Calculated properties

Calculations on Ti8N (titanium nitride) [P-3m1, no. 164] with PBE yield a cell volume per atom of 16 A^3/atom.
With PBE, we obtain for intermetallic ReIr3 [Pm-3m, no. 221] a bulk modulus K of 361 GPa.
Calculations on CuFeO(PO4) [Pnma, no. 62] with r2SCAN yield a cell volume per atom of 11 A^3/atom. Experiment gives it a volume of 10.77 Å³/atom (diffraction).
With evGW0, we obtain for rhombohedral YOF [R-3m] a calculated band-gap energy of 7.7 eV. When YOF (R-3m) is measured, the band gap is 7.2 eV (powder).
Calculations on Na2PdH4 (sodium palladium hydride) [I4/mmm, no. 139] with r2SCANh yield a magnetization M of 0.0 Bohr magnetons per atom.
With r2SCAN, we obtain for intermetallic RuBe2 [P4/nmm, no. 129] an enthalpy of formation of -0.3 eV per atom.
Calculations on LiCoF4 [P21/c] (transition: Néel) with r2SCAN+U fit to orders, mean field yield a MFA antiferromagnetic transition temperature T_N by energy-mapping analysis of 221 K.
With a learned potential, harmonic, on a structure that the potential relaxed and DFT didn't, we obtain for Ba3CaNd2Zn12 [Imm2] a lowest zone-center optical phonon frequency (MLIP, imaginary shown as negative) of 38 1/cm, a highest Γ-point phonon frequency without LO-TO splitting (machine-learning potential) of 176 1/cm, a minimum phonon frequency over cell-doubling q-points with a machine-learned interatomic potential (negative values denote imaginary frequencies) of 19 1/cm, a largest imaginary phonon frequency from a machine-learning potential (given as negative, 0 if none) of 0 1/cm, an upper limit of the phonon spectrum predicted by an ML potential of 178 1/cm and an average phonon frequency from a machine-learning interatomic potential of 107 1/cm.